We ran r²SCAN+U+rVV10 on MnFe2O2F4 [P42/mnm, tetragonal] and found that its ΔEf is -2.4 eV/atom. We ran r²SCAN+U on BeCoO2 [P41212, tetragonal] and found that its highest magnetic moment on any atom is 2.47 Bohr magnetons, its saturation magnetisation μ_0M_s is 0.00 T and its E(lowest non-FM order) − E(FM) is -20 meV per magnetic atom. We ran r²SCAN linear response on CrV3AsSe3 [P3m1] (transition: Néel) and found that its linear-response Curie–Weiss temperature ΘCW is -199 K. When UO2Br [Cmcm, orthorhombic] is calculated with r²SCAN+rVV10, the calculated energy band gap is 1.0 eV. We ran r²SCAN+D4 on Si2AsH7 [Cmc21, orthorhombic] and found that its calculated energy band gap is 4.2 eV. We ran HSE06 on SbCl5·H2O [P1, triclinic] and found that its calculated energy band gap is 3.6 eV. When LiSnCl3 [P63, hexagonal] is calculated with r²SCAN+rVV10, the ΔEf is -1.5 eV/atom. Measurements on KVF3 (Pm-3m) find a volume of 14.10 Å³/atom (diffraction). When KVF3 [C2221, orthorhombic] is calculated with r²SCAN+rVV10, the average volume per atom is 14 Å^3/atom.